Na2FeO4 in Cmcm, spins alternating (001) planes
functional: GGA-PBE
lattice parameter along the a axis: 5.896 Å
b: 9.349 Å
c: 7.218 Å
crystallographic density D_x: 2.768 g cm⁻³
average nearest-neighbor distance: 1.864 Å
measured: Na2FeO4 (Cmcm): a = 5.675, b = 9.349, c = 7.16 Å (powder, diffraction cell quoted from ICSD 50478, on the paper's own axes)